SrLa2Mn2O7 (space group I4mm) | r2SCAN+U | shear modulus of elasticity: 81.0 GPa | modulus of elasticity: 207 GPa | ν: 0.28 | calculated density: 6.30 g/cm3 | bulk modulus: 155 GPa | Ranganathan–Ostoja-Starzewski anisotropy index: 0.01
FrCmTe4 (space group P4/nbm, No. 125) | r2SCAN+rVV10 | size of the spin moment μS per curium atom with spin-orbit interaction included: 6.74 Bohr magnetons
Y3Co2 (space group Pnnm, No. 58) | r2SCAN meta-GGA | volume: 23.2 Å^3/atom [experimental value: volume 22.86 Å³/atom (diffraction)]
Nb2V4Ga3C3 (space group C2/c, No. 15) | r2SCAN meta-GGA | first-neighbor distance r(V–C): 2.02 Å | first-neighbor distance r(Nb–C): 2.16 Å | first-neighbor distance r(V–Ga): 2.69 Å
Ba2Ga (space group I4/mmm) | r2SCAN+rVV10 | ΔHf: -0.32 eV per atom
SrMg4Ni (space group Pmma, No. 51) | r2SCAN meta-GGA | DOS at the Fermi level: 0.58 per eV per atom
Ag7Ga2Al2 (space group Imm2, No. 44) | r2SCAN meta-GGA | unscreened intraband plasma energy: 6.09 eV | minimum unscreened plasma energy over polarizations: 5.50 eV | lowest plasmon energy: 10.75 eV | localised surface plasmon Q factor (−ε1/ε2) for 633 nm light: 0.48 | solar absorptance of an opaque sample: 27 % | visible transmittance T_vis at a film thickness of 10 nm: 24 %
C14 TiCr2 | r2SCAN meta-GGA | Re εr at 633 nm wavelength: -0.08 | imaginary permittivity ε″ at 633 nm: 34
Gd2Si2O7 (space group C2/m) | r2SCAN meta-GGA | effective mass of holes at 35° to the c-axis: 2.3 m_0 | effective hole mass parallel to b: 3.7 m_0 | hole mass 35° off the bc-plane normal: 4.2 m_0
LuRuGa2 (space group P21/m, No. 11) | r2SCAN meta-GGA | plasma energy: 3.55 eV | r.m.s. Fermi speed: 4.42 ×10⁵ m/s | figure of merit ρ0λ: 18.3 ×10⁻¹⁶ Ω m² | smallest principal plasma frequency: 3.16 eV | ħω_p (max): 4.18 eV | ρ0λ along the best axis: 12.8 ×10⁻¹⁶ Ω m²
Sn5O2(PO4)2 (space group P-1, No. 2) | r2SCAN meta-GGA | O 2p orbital occupancy per atom: 5.0 | centre of gravity of the occupied O 2p states with respect to the top of the valence band: -4.03 eV
Cu2NiV3(PO4)6 (space group P1, No. 1) | r2SCAN+U shifted to the HSE06 gap | static index of refraction (electronic only): 1.92 | high-frequency dielectric constant: 3.70 | index of refraction at 589 nm: 2.04 | long-wavelength birefringence: 0.159 | Δn(589 nm): 0.239 | direct absorption edge (α = 1 μm⁻¹): 2.34 eV